monoclinic Ba2YAlO5 (barium yttrium aluminum oxide) in P21/m, #11
functional: r2SCAN
compression modulus: 84 GPa

monoclinic CoGe in C2/m
functional: PBEsol
compression modulus: 172 GPa

cubic Os-Ir-Al compound OsIrAl2 in Fm-3m, #225
functional: r2SCAN
compression modulus: 254 GPa

rhombohedral Ca2Pr3As4Br in R-3m, #166
functional: r2SCAN+rVV10
compression modulus: 54 GPa

gamma′-vanadium pentoxide in Pnma, #62
functional: r2SCAN+rVV10
compression modulus: 37 GPa
lab value: V2O5 (Pmmn): bulk modulus = 50 GPa

rhombohedral Sc25Pt4Au21Sn21Sb4 in R3m, #160
functional: r2SCAN+rVV10
compression modulus: 107 GPa

Li3AuZnGaAs3 in C2221
functional: r2SCAN
compression modulus: 63 GPa

Rh3PbSn2 in P-62m
functional: r2SCAN
compression modulus: 140 GPa

tetragonal Li4Ag2BiSb (lithium silver bismuth antimonide) in P-4m2, #115
functional: r2SCAN+rVV10
compression modulus: 50 GPa

orthorhombic Mn3Ge (manganese germanide) in Cmcm, #63
functional: r2SCAN
compression modulus: 74 GPa
lab value: Mn3Ge (hexagonal kagome, antiferromagnetic, P63/mmc): bulk modulus = 65.9 GPa (single crystal, 300 K, resonant ultrasound spectroscopy)

rhombohedral Sc6HfZr6TaN16 in R-3m, #166
functional: r2SCAN
compression modulus: 213 GPa

Pt2Te in P63/mmc
functional: r2SCAN
compression modulus: 162 GPa